{"formula": "AsNaO6Ti2", "sg": "C2/m, no. 12", "xc": "hybrid DFT (HSE06)", "calculated min. direct gap [eV]": 3.259}
{"formula": "ordered Cd0.2Zn0.8Se0.8Te0.2", "sg": "Cm, no. 8", "xc": "HISS", "calculated min. direct gap [eV]": 2.315}
{"formula": "Au2BaSeSiTe3", "sg": "P1, no. 1", "case": "[100] axis strained uniaxially by -1.6%", "xc": "r2SCAN+SOC", "calculated min. direct gap [eV]": 0.986}
{"formula": "ordered Rb0.5K0.5Se0.5S0.5", "sg": "P3m1, no. 156", "xc": "hybrid DFT (HSE06)", "calculated min. direct gap [eV]": 2.433}
{"formula": "Ag2ZnSnS4", "sg": "I-42m", "case": "+1% biaxial strain in the (001) plane", "xc": "CAM-B3LYP", "calculated min. direct gap [eV]": 4.043, "strain energy E_s [meV per atom]": 0.979, "mean in-plane normal stress in the tension-positive convention [GPa]": 0.662}
{"formula": "calcium bromide (CaBr2)", "sg": "R-3m, no. 166", "xc": "HSE06+D3(BJ)", "calculated min. direct gap [eV]": 5.842}
{"formula": "O4Ra3Sr", "sg": "Cmmm, no. 65", "xc": "DFT (LDA)", "calculated min. direct gap [eV]": 1.459}
{"formula": "1T-HfSe2", "sg": "P-3m1", "case": "+1% uniaxial strain along [0001]", "xc": "HSE06+D3(BJ)", "calculated min. direct gap [eV]": 2.243, "experimental value": "unstrained HfSe2 (1T, P-3m1): smallest direct gap = 2.02 eV (reflectivity)"}
{"formula": "Sb4O7", "sg": "P-1", "xc": "DD-r2SCANH", "calculated min. direct gap [eV]": 4.502}
{"formula": "ordered Sc0.25Ga0.25Al0.5N", "sg": "P-42m, no. 111", "case": "+1.5% (001) biaxial strain, out-of-plane dimension fixed", "xc": "DD-PBE0", "calculated min. direct gap [eV]": 4.504}
{"formula": "thallium hexafluoroarsenate (TlAsF6)", "sg": "R-3, no. 148", "xc": "hybrid DFT (HSE06)", "calculated min. direct gap [eV]": 6.823}
{"formula": "sulfur (S)", "sg": "Cmcm, no. 63", "case": "pressurized to 4 GPa", "xc": "rVV10", "calculated min. direct gap [eV]": 0.690}
{"formula": "As4GeMg2Pb", "sg": "I-4, no. 82", "xc": "hybrid DFT (HSE06)", "calculated min. direct gap [eV]": 0.939}
{"formula": "rocksalt gallium nitride", "case": "biaxial ε_∥ = +3%, (110) plane", "xc": "HISS", "calculated min. direct gap [eV]": 4.562, "strain energy E_s [meV per atom]": 30.77, "mean in-plane normal stress in the tension-positive convention [GPa]": 17.20, "experimental value": "unstrained GaN (P63mc): band gap = 3.39 eV (300 K)"}
{"formula": "ordered Hf0.5Zr0.5GeO4", "sg": "I-4m2, no. 119", "case": "biaxial ε_∥ = +1.5%, (100) plane", "xc": "hybrid DFT (HSE06)", "calculated min. direct gap [eV]": 6.063}
{"formula": "Bi2O4Pb", "sg": "R-3m, no. 166", "xc": "DD-r2SCANH", "calculated min. direct gap [eV]": 3.384}
{"formula": "ordered CdBr1.5Cl1.5", "sg": "C2, no. 5", "xc": "hybrid DFT (HSE06)", "calculated min. direct gap [eV]": 4.027}
{"formula": "antiperovskite BrORb3", "xc": "HSE06@PBE", "calculated min. direct gap [eV]": 1.837}
{"formula": "Ba2O3Zn", "sg": "Immm, no. 71", "case": "fixed Sr2ZnO3 cell", "xc": "mBJ", "calculated min. direct gap [eV]": 1.883}
{"formula": "K2ZnPbO4", "sg": "P2/m", "xc": "GW (G0W0 from r2SCAN)", "calculated min. direct gap [eV]": 2.772}
{"formula": "Ca6HfO8", "sg": "Fm-3m", "xc": "HISS", "calculated min. direct gap [eV]": 6.736}
{"formula": "Al4As3BSb2", "sg": "R3m, no. 160", "case": "pressurized to 0.5 GPa", "xc": "PBE0", "calculated min. direct gap [eV]": 0.505}
{"formula": "ordered Ga0.5Al0.5N", "sg": "R3m, no. 160", "xc": "hybrid DFT (HSE06)", "calculated min. direct gap [eV]": 4.078}
{"formula": "Al5As6In", "sg": "P3m1, no. 156", "xc": "TPSSh", "calculated min. direct gap [eV]": 1.881}
{"formula": "MgO8S2Sr", "sg": "R-3, no. 148", "case": "biaxial ε_∥ = -1.5%, (0001) plane", "xc": "hybrid DFT (HSE06)", "calculated min. direct gap [eV]": 8.255, "strain energy E_s [meV per atom]": 2.202, "mean in-plane normal stress in the tension-positive convention [GPa]": -2.001}
{"formula": "Cd2MgSe2Te", "sg": "P3m1, no. 156", "xc": "r2SCAN-L", "calculated min. direct gap [eV]": 1.077}
{"formula": "RbK4CuO2S", "sg": "P4/mmm", "xc": "GW (G0W0 from PBEsol)", "calculated min. direct gap [eV]": 2.653}
{"formula": "AsPPdRb2", "sg": "P21/m, no. 11", "case": "biaxial ε_∥ = +1.2%, (001) plane", "xc": "hybrid DFT (HSE06)", "calculated min. direct gap [eV]": 2.007}
{"formula": "ordered BaZr0.5Ti0.5O3", "sg": "Fm-3m, no. 225", "xc": "optB88-vdW", "calculated min. direct gap [eV]": 2.251}
{"formula": "ordered Mg0.5Zn0.5Hf0.5Ti0.5N2", "sg": "P2/m, no. 10", "case": "biaxial ε_∥ = +1.2%, (001) plane", "xc": "B1WC", "calculated min. direct gap [eV]": 1.890}
{"formula": "CdGaInSe2Te2", "sg": "C2, no. 5", "xc": "hybrid DFT (HSE06)", "calculated min. direct gap [eV]": 1.771}
{"formula": "Ca2HSb", "sg": "P4/nmm, no. 129", "xc": "HSE12", "calculated min. direct gap [eV]": 2.019}